{"compound": "CaFe2SiP", "space_group": "I4mm", "method": "DFT-PBEsol", "volume per atom [Å3/atom]": 14.2}
{"compound": "MoReSe₄", "space_group": "No. 8", "system": "free-standing 2D crystal, 2 layers thick", "method": "DFT-r2SCAN", "work function φ [eV]": 4.32}
{"compound": "Nb₃W₂Mo₂", "space_group": "No. 166", "system": "(10-11) facet, 11.5 Å thick", "method": "HISS", "mean density of states in a window of roughly ±0.2 eV centred on E_F [states/eV per atom]": 0.645}
{"compound": "Cu₃PSe₄", "space_group": "No. 121", "method": "DFT-r2SCAN", "calculated largest E_g near the Fermi energy [eV]": 0.289, "calculated E_gap (HOMO-LUMO) [eV]": 0.289, "expt.": "Cu3PSe4 (Pmn21): optical gap = 1.4 eV (at room temperature, by diffuse reflectance, on a powder)"}